Calculated properties

* ZrMoSe$_4$ (space group No. 187), external pressure of 6 GPa: rev-vdW-DF2 lattice constant a 3.410 Å, lattice parameter c 12.16 Å, ρ 6.820 g/cm^3, mean distance to the closest neighbouring atom 2.593 Å, mean Zr-site bond distance (CN = 6) 2.637 Å
* WO$_2$ (tungsten(IV) oxide) (space group No. 225), external pressure of 6 GPa: DFT-PBEsol lattice constant a 4.866 Å, ρ 12.44 g/cm^3, mean distance to the closest neighbouring atom 2.107 Å, mean W-site bond distance (CN = 8) 2.107 Å; vs measured: WO2 (δ, P21/c) at ambient pressure: density 10.82 g/cm³ (theoretical (X-ray) density)
* 4H-SiC (space group P63mc), -0.8% biaxial strain in the (0001) plane: DFT-PBEsol lattice constant a 3.055 Å, lattice parameter c 10.10 Å, ρ 3.263 g/cm^3, mean distance to the closest neighbouring atom 1.874 Å, shortest Si–X distance (X in the first shell) 1.873 Å, maximum distance from Si to its first-shell neighbors 1.893 Å; vs measured: unstrained SiC (4H, P63mc): a = 3.08 Å (may contain about 1 at% Al, X-ray diffraction), density 3.22 g/cm³ (298 K, from lattice parameters)
* Rb4Cu3FeF12 (space group Amm2): PBE+U lattice constant a 4.063 Å, length of lattice vector b 8.476 Å, lattice parameter c 17.61 Å
* NbSnS4, sheet: DFT-PBEsol lattice constant a 3.489 Å, length of lattice vector b 6.404 Å, mean distance to the closest neighbouring atom 2.483 Å, thickness excluding van der Waals radii 2.891 Å
* Cd3SSeTe (space group P3m1), +1.5% biaxial strain in the (0001) plane: DFT-r2SCAN lattice constant a 4.441 Å, lattice parameter c 10.61 Å, ρ 5.278 g/cm^3, mean distance to the closest neighbouring atom 2.647 Å, shortest Se–X distance (X in the first shell) 2.665 Å, maximum distance from Se to its first-shell neighbors 2.690 Å
* BaLa$_3$Sb$_3$S (space group No. 187), external pressure of 6 GPa: DFT-PBE lattice constant a 5.301 Å, lattice parameter c 11.68 Å, ρ 5.558 g/cm^3, mean distance to the closest neighbouring atom 2.941 Å, shortest S–X distance (X in the first shell) 2.737 Å, maximum distance from S to its first-shell neighbors 3.061 Å
* WMo (space group No. 40), (010)-plane biaxial strain: +2.4%: DFT-PBEsol lattice constant a 5.119 Å, length of lattice vector b 6.947 Å, lattice parameter c 7.274 Å, ρ 14.37 g/cm^3, mean distance to the closest neighbouring atom 2.585 Å, shortest Mo–X distance (X in the first shell) 2.514 Å
* HfZrGe$_2$O$_8$ (space group No. 82), external pressure of 10 GPa: DFT-PBE lattice constant a 4.854 Å, lattice parameter c 10.44 Å, ρ 7.331 g/cm^3, mean distance to the closest neighbouring atom 1.845 Å, shortest Ge–X distance (X in the first shell) 1.788 Å, maximum distance from Ge to its first-shell neighbors 1.789 Å
* cubic barium zirconium oxide, under uniaxial strain of -2% in the [111] direction: DFT-PBEsol lattice constant a 4.171 Å, ρ 6.333 g/cm^3, mean distance to the closest neighbouring atom 2.253 Å, shortest Ba–X distance (X in the first shell) 2.924 Å, maximum distance from Ba to its first-shell neighbors 2.974 Å, mean transverse strain ε$_{trans}$ 0.557 %; vs measured: unstrained BaZrO3 (Pm-3m): a = 4.19 Å; unstrained BaZrO3 (cubic, Pm-3m): density 6.26 g/cm³ (theoretical (X-ray) density)
* WC-type vanadium(III) nitride: DFT-PBEsol lattice constant a 2.713 Å, lattice parameter c 2.623 Å, ρ 6.452 g/cm^3, mean distance to the closest neighbouring atom 2.043 Å, shortest V–X distance (X in the first shell) 2.043 Å, maximum distance from V to its first-shell neighbors 2.043 Å; vs measured: VN (cubic, Fm-3m): density 6.04 g/cm³
* CrMoN2 (space group P-3m1): DFT-PBE (remark: doubtful) lattice constant a 2.795 Å, lattice parameter c 5.397 Å, ρ 8.002 g/cm^3, mean distance to the closest neighbouring atom 2.073 Å, shortest N–X distance (X in the first shell) 2.041 Å, maximum distance from N to its first-shell neighbors 2.168 Å
* Heusler Rh$_2$CuSn: DFT-PBE lattice constant a 6.218 Å, ρ 10.72 g/cm^3, mean distance to the closest neighbouring atom 2.692 Å, shortest Rh–X distance (X in the first shell) 2.692 Å, maximum distance from Rh to its first-shell neighbors 2.692 Å; vs measured: a = 6.146 Å (Heusler)
* ilmenite cadmium metastannate, external pressure of 3 GPa: DFT-PBEsol lattice constant a 5.452 Å, ρ 7.322 g/cm^3, mean distance to the closest neighbouring atom 2.076 Å, mean Cd-site bond distance (CN = 6) 2.316 Å; vs measured: CdSnO3 (ilmenite, R-3) at ambient pressure: a = 5.453, c = 14.96 Å (298 K); CdSnO3 (perovskite type, Pnma) at ambient pressure: density 7.615 g/cm³ (X-ray cell volume)
* TiSnAs2Te2 (space group Imm2): DFT-PBE lattice constant a 3.661 Å, length of lattice vector b 5.656 Å, ρ 6.590 g/cm^3, mean distance to the closest neighbouring atom 2.816 Å
* MgAg$_5$Cd$_4$ (space group No. 123), (110)-plane biaxial strain: -1%: DFT-r2SCAN lattice constant a 3.389 Å, lattice parameter c 15.99 Å, ρ 9.165 g/cm^3, mean distance to the closest neighbouring atom 2.857 Å, shortest Cd–X distance (X in the first shell) 2.867 Å, maximum distance from Cd to its first-shell neighbors 3.389 Å
* TaMo$_3$N$_4$ (space group No. 166), external pressure of 3 GPa: DFT-PBE lattice constant a 3.082 Å, lattice parameter c 30.00 Å, ρ 10.59 g/cm^3, mean distance to the closest neighbouring atom 2.168 Å, shortest Mo–X distance (X in the first shell) 2.170 Å, maximum distance from Mo to its first-shell neighbors 2.195 Å
* Ba$_2$LaSbO$_6$ (space group No. 148): DFT-PBEsol lattice constant a 6.114 Å, lattice parameter c 14.73 Å, ρ 6.595 g/cm^3, mean distance to the closest neighbouring atom 2.186 Å
* β-trigermanium tetranitride (space group No. 176), (0001)-plane biaxial strain: -0.5%: DFT-PBEsol lattice constant a 8.016 Å, lattice parameter c 3.092 Å, ρ 5.287 g/cm^3, mean distance to the closest neighbouring atom 1.832 Å, shortest Ge–X distance (X in the first shell) 1.829 Å, maximum distance from Ge to its first-shell neighbors 1.844 Å; vs measured: unstrained Ge3N4 (hexagonal): density 5.25 g/cm³ (powder, 298 K); unstrained Ge3N4 (β, P63/m): a = 8.028, c = 3.077 Å
* LiC (space group No. 71), (010)-plane biaxial strain: +1%: DFT-PBEsol lattice constant a 3.609 Å, length of lattice vector b 4.801 Å, lattice parameter c 5.359 Å, ρ 1.356 g/cm^3, mean distance to the closest neighbouring atom 1.722 Å, shortest C–X distance (X in the first shell) 1.259 Å; vs measured: LiC (Immm): a = 3.656, b = 4.834, c = 5.442 Å (single crystal, powder X-ray diffraction, on the paper's own axes); unstrained LiC (orthorhombic, Immm): density 1.3 g/cm³
* CdMnO$_2$ (space group No. 166): DFT-PBE lattice constant a 3.264 Å, lattice parameter c 16.06 Å, ρ 6.700 g/cm^3, mean distance to the closest neighbouring atom 2.274 Å, shortest O–X distance (X in the first shell) 2.234 Å, maximum distance from O to its first-shell neighbors 2.395 Å
* MgSn$_2$O$_3$, 2D slab, uniaxial strain of +1% parallel to the shortest primitive vector: DFT (LDA) lattice constant a 5.443 Å, length of lattice vector b 16.09 Å, mean distance to the closest neighbouring atom 2.040 Å, thickness excluding van der Waals radii 2.352 Å, shortest O–X distance (X in the first shell) 1.960 Å, maximum distance from O to its first-shell neighbors 2.233 Å
* Fe$_7$CoNi$_6$ (space group No. 123), under uniaxial strain of -1.2% in the [001] direction: DFT-PBEsol lattice constant a 2.477 Å, lattice parameter c 24.43 Å, ρ 8.885 g/cm^3, mean distance to the closest neighbouring atom 2.470 Å, shortest Co–X distance (X in the first shell) 2.459 Å, maximum distance from Co to its first-shell neighbors 2.477 Å
* TiV$_2$NbO$_8$ (space group No. 65), (001)-plane biaxial strain: -0.5%: DFT-PBEsol lattice constant a 6.481 Å, length of lattice vector b 6.502 Å, lattice parameter c 5.889 Å, ρ 4.960 g/cm^3, mean distance to the closest neighbouring atom 1.943 Å, shortest V–X distance (X in the first shell) 1.908 Å
* GeSiCSn (space group P3m1), -2% biaxial strain in the (0001) plane: DFT-PBEsol lattice constant a 3.631 Å, lattice parameter c 6.213 Å, ρ 5.419 g/cm^3, mean distance to the closest neighbouring atom 2.081 Å, shortest Sn–X distance (X in the first shell) 2.220 Å, maximum distance from Sn to its first-shell neighbors 2.220 Å
* PbFCl (space group No. 194), under uniaxial strain of +1% in the [0001] direction: DFT-PBE lattice constant a 4.250 Å, lattice parameter c 8.472 Å, ρ 6.557 g/cm^3, mean distance to the closest neighbouring atom 2.716 Å, shortest Pb–X distance (X in the first shell) 2.454 Å, maximum distance from Pb to its first-shell neighbors 2.454 Å; vs measured: unstrained PbFCl (matlockite, P4/nmm): density 7.12 g/cm³ (microbalance)
* Li$_4$C$_2$PN$_3$ (space group No. 38), under uniaxial strain of +1.2% in the [001] direction: DFT-PBEsol lattice constant a 5.660 Å, length of lattice vector b 5.600 Å, lattice parameter c 9.075 Å, ρ 1.441 g/cm^3, mean distance to the closest neighbouring atom 1.609 Å, shortest C–X distance (X in the first shell) 1.218 Å
* AuInSSe (space group No. 160): DFT-PBE lattice constant a 3.950 Å, lattice parameter c 19.03 Å, ρ 8.193 g/cm^3, mean distance to the closest neighbouring atom 2.749 Å, shortest In–X distance (X in the first shell) 2.745 Å, maximum distance from In to its first-shell neighbors 2.859 Å
* ScGe2SbTe5 (space group P3m1), +0.5% uniaxial strain along [11-20]: rev-vdW-DF2 lattice constant a 4.215 Å, lattice parameter c 17.04 Å, ρ 5.998 g/cm^3, mean distance to the closest neighbouring atom 2.928 Å, shortest Sc–X distance (X in the first shell) 2.886 Å, maximum distance from Sc to its first-shell neighbors 3.020 Å
* Ti$_3$HfCN$_3$ (space group No. 160), (0001)-plane biaxial strain: +3%: DFT-r2SCAN lattice constant a 3.165 Å, lattice parameter c 29.46 Å, ρ 7.334 g/cm^3, mean distance to the closest neighbouring atom 2.180 Å, shortest N–X distance (X in the first shell) 2.145 Å, maximum distance from N to its first-shell neighbors 2.252 Å
* Ba$_2$Ta$_2$O$_7$ (space group No. 74): DFT-r2SCAN lattice constant a 7.653 Å, length of lattice vector b 10.71 Å, lattice parameter c 7.978 Å, ρ 7.606 g/cm^3, mean distance to the closest neighbouring atom 2.084 Å, shortest Ta–X distance (X in the first shell) 1.938 Å
* Pd$_2$NiZn (space group No. 25): DFT (LDA) lattice constant a 2.703 Å, length of lattice vector b 4.163 Å, lattice parameter c 4.566 Å, ρ 10.89 g/cm^3, mean distance to the closest neighbouring atom 2.576 Å